DFT results

Within RPBE, NaSrP [P-62m] is found to have a V/N of 26.7 Å³ per atom.
Ag<sub>5</sub>CuSn<sub>2</sub> [No. 25] (-0.5% axial strain in the [010] direction) was studied in r2SCAN meta-GGA, where its V/N equals 18.1 Å³ per atom.
Within GFN1-xTB (tight binding), SnSi<sub>5</sub> [No. 11] (-1% isotropic strain within the (001) plane) is found to have a V/N of 23.1 Å³ per atom.
TiTaRuPt [No. 47] was studied in DFT (PBE), where its V/N equals 15.7 Å³ per atom.
LaY [No. 160] (-0.5% isotropic strain within the (0001) plane) was studied in DFT (PBEsol), where its V/N equals 32.2 Å³ per atom.
vacancy-ordered double perovskite Cs<sub>2</sub>PtBr<sub>6</sub> [No. 225] was studied in DFT (PBEsol), where its V/N equals 33.3 Å³ per atom.
Within PET-OMat-S (machine-learned potential), Ir<sub>2</sub>NiCuAl<sub>4</sub> [No. 65] (+1.2% axial strain in the [010] direction) is found to have a V/N of 13.3 Å³ per atom.
AlInGa6Sb8 [F-43m] ((110)-plane biaxial strain: +3%) was studied in DFT (PBE), where its V/N equals 32.2 Å³ per atom.
Within DFT-LDA, ordered Sn<sub>0.25</sub>Si<sub>0.25</sub>Ge<sub>0.5</sub> [No. 8] (+2% axial strain in the [100] direction) is found to have a V/N of 24.3 Å³ per atom.
PbRuO3 [Pm-3m] was studied in DFT (PBE), where its V/N equals 12.7 Å³ per atom.
ordered Ta<sub>0.6</sub>Nb<sub>0.4</sub>C [No. 12] (-1.2% isotropic strain within the (010) plane) was studied in DFT (PBEsol), where its V/N equals 10.8 Å³ per atom.
ordered Sc<sub>0.8</sub>Al<sub>0.2</sub>N [No. 166] was studied in PET-OMAD-S (machine-learned potential), where its V/N equals 10.6 Å³ per atom.
Within PET-OMat-S (machine-learned potential), K<sub>2</sub>TaNbO<sub>6</sub> [No. 6] (+1.5% axial strain in the [001] direction) is found to have a V/N of 13.4 Å³ per atom.
MgGeO<sub>3</sub> [No. 12] (-2% isotropic strain within the (001) plane) was studied in DFT (PBEsol), where its V/N equals 10.5 Å³ per atom. When unstrained MgGeO3 (C2/c) is measured, the volume is 10.88 Å³/atom (293 K, diffraction).
NbTiWSi<sub>6</sub> [No. 3] was studied in optB88-vdW, where its V/N equals 14.4 Å³ per atom.
Within MACE-MPA-0 (machine-learned potential), rutile SnO<sub>2</sub> (+3% isotropic strain within the (001) plane) is found to have a V/N of 13.0 Å³ per atom. When unstrained SnO2 (P42/mnm) is measured, the volume is 11.97 Å³/atom (diffraction).